Simulation summary

According to PBEsol, BeS (space group P4₂/mnm, No. 136) has an average volume per atom of 15 A^3/atom. At the r²SCAN level, Ba₂PdCu (space group R3m, No. 160) shows an average volume per atom of 37 A^3/atom. At the r²SCAN level, CrAu5 (space group Cmmm) (-2.25% biaxial strain in the (001) plane) shows a lattice parameter a of 4.062 Å, a length of lattice vector b of 12.03 Å, a c lattice constant of 4.168 Å, a crystallographic density D_x of 16.91 g cm⁻³, an average nearest-neighbor distance of 2.828 Å and a smallest first-neighbour distance of chromium of 2.823 Å. At the BEEF-vdW level, CaGe₃S₄ (space group Pm, No. 6) shows an E_form of -0.8 eV per atom. According to r²SCAN, MgMoCl6 (space group R-3) has a total magnetic moment per atom of 0.2 μB per atom. At the LDA level, CrFe₂Rh (space group I4/mmm, No. 139) (remark: doubtful: it includes the strain energy of another functional's geometry) shows an E_form of 0.0 eV per atom. According to PBEsol, Bi₂TlO₄F (space group C2/m, No. 12) has a static relative permittivity of 40. Experiment gives CdSiP2 (I-42d) a band gap of 2.2 eV. At the LC-ωPBE level, CdSiP₂ chalcopyrite shows a calculated E_g of 6.3 eV. According to LDA, SrCu₂O₃ (space group Cmmm, No. 65) has a DOS near E_F (about ±0.4 eV) of 0.299 states/eV per atom. According to HSE06, Zr₄Si₂CN (space group P3̄m1, No. 164) (-2.25% biaxial strain in the (0001) plane) has an average volume per atom of 15 A^3/atom. In experiments on YN (Fm-3m), the smallest direct gap is 1.45 eV (powder, optical absorption edge). According to PBEsol, B1 YN (remark: doubtful: the gap is so narrow that the bands may be crossed or inverted) has a calculated direct gap E_g,dir of 0.450 eV. At the r2SCAN+D3(BJ) level, ordered PtS₀.₇₅Se₁.₂₅ (space group P3m1, No. 156) (+2% biaxial strain in the (0001) plane) shows a softest optical mode frequency at q = 0 (negative if unstable) of 26.18 cm-1. At the PBEsol level, B₃PAsSb (space group P3m1, No. 156) shows a transverse wave speed c_T in a polycrystalline solid of 4.771 km s⁻¹ and a θ_D^el of 643.3 K. According to PBEsol, SnZrF₆ (space group Fm3̄m, No. 225) has a Poisson's ratio from the Hill-averaged bulk and shear moduli of 0.371. At the PBEsol level, Ba3In2O6 (space group I4/mmm) (-2% biaxial strain in the (110) plane) shows a softest optical mode frequency at q = 0 (negative if unstable) of 53.99 cm-1, a mean clamped-ion dielectric constant of 4.827 and an isotropically averaged refractive index n(λ → ∞) of 2.197. At the HSE06 level, In₂Au₄PBi (space group I4/mmm, No. 139) (remark: doubtful: it relaxed to a cell whose proportions differ from the given one's by over 8%) shows a DOS near E_F (about ±0.2 eV) of 0.301 states/eV per atom.